Computed values

Within r2SCAN, Tl2SiF6 [Fm-3m] is found to have a theoretical density of 6.08 g/cm³, a decomposition energy (negative if stable) of -53 meV atom⁻¹ and an E_coh of 4.44 eV atom⁻¹. Experiment gives Tl2SiF6 (Fm-3m) a density of 5.72 g/cm³.
Co2NiPd [P42/mmc] was studied in r2SCAN, where its maximum atomic magnetic moment μ_max equals 2.13 μ_B, its saturation magnetisation μ_0M_s equals 1.23 T, its Fermi-level spin polarization magnitude equals 63 % and its energetic preference for ferromagnetism over the lowest-lying alternative ordering equals 151.8 meV per magnetic atom.
Within r2SCAN, cubic Fe4 Lu1 Zr1 [F-43m] is found to have a heat of formation of -0.16 eV atom⁻¹.
Nb3Sb2Te5 [I-43m] was studied in r2SCAN, where its bulk modulus equals 98 GPa.
orthorhombic Al2 Ba3 Si2 [Immm] was studied in r2SCAN, where its magnetic moment per atom equals 0.00 μ_B/atom.
Within r2SCAN, hexagonal Au1 Ba3 [P63/mcm] is found to have a mean atomic volume of 54.6 Å³/atom.
Within r2SCAN, RbAl(SeO4)2 [C2/m] is found to have an electronic part of the relative permittivity at the r²SCAN level of 2.44.
trigonal Ba1 Hf1 O6 W1 [P312] was studied in HSE06, where its theoretical band-gap energy equals 4.85 eV.
Within DD-r2SCANH, tetragonal Ca1 O4 S1 [I41/amd] is found to have a DD-r²SCANH direct–fundamental gap difference Eg,dir − Eg of 0.00 eV.
chi-WCo3 was studied in r2SCAN, where its magnetic moment per atom equals 0.00 μ_B/atom.
PdTiF8 [Imm2] was studied in r2SCAN, where its magnetic moment per atom equals 0.00 μ_B/atom.
Within r2SCAN+U, monoclinic Fe2 O13 V4 [C2/m] is found to have a mean atomic volume of 12.1 Å³/atom. In the lab, Fe2 O13 V4 (P21/c) shows a volume of 14.63 Å³/atom (153 K, diffraction).
Within r2SCAN, hexagonal F6 Pa1 Tl1 [P63/mmc] is found to have a theoretical density of 3.92 g/cm³, a decomposition energy (negative if stable) of 38 meV atom⁻¹ and an E_coh of 5.23 eV atom⁻¹.
Within r2SCAN+U+rVV10, tetragonal Cl6 Cs2 Ni1 Pd1 [P4/mmm] is found to have a magnetic moment per atom of 0.00 μ_B/atom.
Within r2SCAN+D4, trigonal Mo1 Sb1 Te6 Ti2 [P-3m1] is found to have a mean atomic volume of 27.9 Å³/atom.
monoclinic Cl2 Nb1 Se2 [C2/m] was studied in vdW-DF-cx, where its theoretical density equals 4.64 g/cm³ and its decomposition energy (negative if stable) equals -2 meV atom⁻¹.
AgHgAsSe3 [Cc] was studied in r2SCAN+rVV10, where its bulk modulus equals 35 GPa.
layered LiNbO2 was studied in r2SCAN+D4, where its theoretical density equals 5.79 g/cm³ and its decomposition energy (negative if stable) equals -121 meV atom⁻¹.
tetragonal Ag1 Cl6 Mn1 Rb2 [I4/mmm] was studied in PBE, where its maximum atomic magnetic moment μ_max equals 3.60 μ_B, its saturation magnetisation μ_0M_s equals 0.17 T, its Fermi-level spin polarization magnitude equals 100 % and its energetic preference for ferromagnetism over the lowest-lying alternative ordering equals 25 meV per magnetic atom.
orthorhombic Cs2 Ni1 Pt2 Se4 [Fmmm] was studied in HSE06, where its theoretical band-gap energy equals 1.81 eV.
Within r2SCAN, hexagonal Al1 Co1 Pu1 [P-62m] is found to have a heat of formation of -0.30 eV atom⁻¹.
monoclinic Co6 H1 [C2/m] was studied in r2SCAN, where its magnetic moment per atom equals 1.56 μ_B/atom.
Within r2SCAN, simple hexagonal Ge is found to have a magnetic moment per atom of 0.00 μ_B/atom.
triclinic Mn2 Ni1 O6 Os1 [P1] was studied in r2SCAN+U, where its magnetic moment per atom equals 0.00 μ_B/atom.
Within r2SCAN+rVV10, tetragonal Al1 Cr1 La1 S4 [I4/mcm] is found to have a heat of formation of -1.59 eV atom⁻¹.
orthorhombic Ga4 Li4 Y3 [Immm] was studied in PBE, where its magnetic moment per atom equals 0.00 μ_B/atom.
orthorhombic NaClO4 [Cmcm] was studied in r2SCAN, where its elastic shear modulus equals 12.7 GPa and its tensile modulus equals 33 GPa.
Within a study of an altermagnet's splitting in HSE06 (with r2SCAN+U+rVV10's k-mesh correction), calcite-type CoCO3 is found to have a mean AM spin splitting at the HSE06 level of 0.048 eV.
tetragonal B1 Eu1 Li2 O4 [I-42m] was studied in PBEsol, where its ΔE(f → empty bands) in the Hubbard-I limit equals 8.3 eV.
Within r2SCAN, HgMo6Se8 [R-3] is found to have a heat of formation of -0.55 eV atom⁻¹.
Within r2SCAN0, CaThF6 [P-6m2] is found to have a theoretical Eg^dir of 9.12 eV, a theoretical density of 6.28 g/cm³ and a decomposition energy (negative if stable) of 85 meV atom⁻¹.
orthorhombic Bi2 O3 [Pbcn] was studied in PBEsol, where its theoretical density equals 8.99 g/cm³. In experiments on Bi2 O3 (α, P21/c), the density is 9.4 g/cm³ (X-ray density).